First-principles data

rubidium lanthanum sulfide (RbLaS2) (P-3m1)
functional: r2SCAN
volume: 31.3 Å³/atom
experiment: RbLaS2 (R-3m): volume = 30.54 Å³/atom (293 K, diffraction)

Tm-Hg compound TmHg3 (P63/mmc)
functional: r2SCAN
volume: 22.7 Å³/atom

La-Y-Fe compound LaYFe4 (F-43m)
functional: PBE
volume: 16.8 Å³/atom

rubidium copper gold selenide (Rb2CuAuSe4) (P42/mnm)
functional: r2SCAN
volume: 29.1 Å³/atom